First-principles data

At the DFT-PBEsol level, NbP (P$\bar{6}$m2) shows an average volume per atom of 15.6 Å³/atom.
At the DFT-PBE level, CaPbS$_2$ (P4/mmm) (remark: doubtful) shows a total (electronic + ionic) dielectric constant of 41.0.
According to DFT (r2SCAN), GeS$_4$Se$_4$Sn$_2$Zr (C2) has a calculated energy band gap of 1.71 eV.
At the DFT-PBEsol level, ordered Ta$_{0.25}$Nb$_{0.75}$P (R$\bar{3}$m) shows an average volume per atom of 15.8 Å³/atom.
At the HSE06@PBE level, SnSSe (P-3m1) (at 2 GPa) shows a calculated energy band gap of 1.12 eV. Experiment gives SnSSe (alloy, P-3m1) a band gap of 1.59 eV (nanostructure, diffuse reflectance).
At the PBEsol+D3(BJ) level, N$_2$SiZn (P$\bar{6}$m2) shows a density of states within about 0.2 eV of the Fermi energy of 0.260 states/eV per atom.
At the MEAM (force field) level, Co$_3$FeMnNi$_3$ (P$\bar{4}$m2) (at 3 GPa) shows an average volume per atom of 11.1 Å³/atom.
At the DFT-PBE level, AsB$_2$In$_2$N$_3$ (Cm) (at 10 GPa) shows an average volume per atom of 12.1 Å³/atom.
According to DFT-PBEsol, ordered W$_{0.75}$Mo$_{0.25}$Si$_2$ (P2/m) (-2.4% biaxial strain in the (010) plane) has a cell parameter a of 4.407 Å, a length of lattice vector b of 4.564 Å, a c-axis length of 7.645 Å, a crystallographic density D$_x$ of 9.417 g/cm^3, a mean nearest-neighbour distance of 2.535 Å and a d$_{min}$(W–first shell) of 2.541 Å.
At the DFT (r2SCAN) level, AlRh (P3m1) shows an elastic stiffness constant C$_{13}$ of 86.97 GPa, an elastic stiffness constant C$_{33}$ of 360.1 GPa, an elastic stiffness constant C$_{44}$ of 42.27 GPa, a ν$_H$ of 0.311, a longitudinal sound velocity v$_l$ (polycrystalline) of 5.783 km/s and a polycrystalline transverse sound velocity of 3.028 km/s.
At the DFT (r2SCAN) level, rocksalt HfN shows a formation energy from the elements of -1.99 eV atom⁻¹. As measured, HfN (Fm-3m) has a formation enthalpy of -374 kJ/mol (298 K).
At the DFT (r2SCAN) level, RuTe$_2$ (Pa$\bar{3}$) (+1% biaxial strain in the (001) plane) shows an average volume per atom of 22.6 Å³/atom. Experimentally, unstrained RuTe2 (Pa-3) has a volume of 21.75 Å³/atom (diffraction).
At the r2SCAN+rVV10 level, ordered GeSb$_2$Se$_{0.5}$Te$_{3.5}$ (Cm) (-2.4% uniaxial strain along [010], other dimensions held) shows a strain energy of 4.765 meV atom⁻¹ and an axial stress under uniaxial loading (tensile positive) of -2.135 GPa.
At the DFT-PBE level, Li2AgP (P63/mmc) (at 3 GPa) shows a density of states within about 0.2 eV of the Fermi energy of 0.073 states/eV per atom.
At the DFT-PBEsol level, HfSi$_2$ (Fddd) shows a density of states within about 0.2 eV of the Fermi energy of 0.305 states/eV per atom.
According to CHGNet 0.3.0 (machine-learned potential), F$_6$FeMnNa$_2$ (C2/m) (remark: not the ground state) has a polycrystalline shear modulus in the Voigt-Reuss-Hill approximation of 15.01 GPa, a Hill-averaged Young's modulus of 40.44 GPa, a ν$_H$ of 0.347, a longitudinal sound velocity v$_l$ (polycrystalline) of 4.249 km/s, a polycrystalline transverse sound velocity of 2.055 km/s and a Θ$_D$ (elastic) of 295.1 K.
According to DFT (r2SCAN), ordered Hf$_{0.5}$Ti$_{0.5}$WO$_4$ (Pmmm) has a longest O bond length in the first coordination shell of 2.057 Å.
According to DFT-PBEsol, AlGa$_2$N$_3$ (P6$_3$mc) has a calculated energy band gap of 2.48 eV. When AlGa2N3 (alloy, P63mc) is measured, the band gap is 4.09 eV (film, photoluminescence peak).
At the DFT (LDA) level, Al2CoCu (P4/mmm) (+1.6% uniaxial strain along [110]) (remark: without LO-TO splitting) shows a highest optical phonon frequency at Γ of 388 1/cm.
According to MACE-MPA-0 (machine-learned potential), Ag$_6$Cu$_6$SbSn$_3$ (Pmm2) (-4.5% biaxial strain in the (001) plane) has a strain energy of 17.09 meV atom⁻¹ and a mean biaxial stress (tension positive) of -3.372 GPa.
According to DFT-PBE, ordered Hf$_{0.5}$Zr$_{0.5}$Si$_{0.5}$Ge$_{0.5}$O$_4$ (I$\bar{4}$m2) (+3.6% biaxial strain in the (001) plane) has a cell parameter a of 6.956 Å, a c-axis length of 6.040 Å, a crystallographic density D$_x$ of 5.664 g/cm^3, a mean nearest-neighbour distance of 1.796 Å, a d$_{min}$(O–first shell) of 1.655 Å and a longest O bond length in the first coordination shell of 1.768 Å.
At the SevenNet-0 (machine-learned potential) level, Hf$_2$O$_6$PbSr (P4mm) (on the lattice of PbSrTi2O6) shows a lowest zone-centre optic mode frequency (negative when imaginary) of -73.14 1/cm.
According to PET-OMat-S (machine-learned potential), InN$_2$Y (C2/m) (C2/m order) has a formation energy from the elements of -0.76 eV atom⁻¹.
According to revTPSS, Al$_{10}$NbW (P312) (+0.75% biaxial strain in the (0001) plane) (remark: doubtful) has a density of states within about 0.4 eV of the Fermi energy of 0.311 states/eV per atom.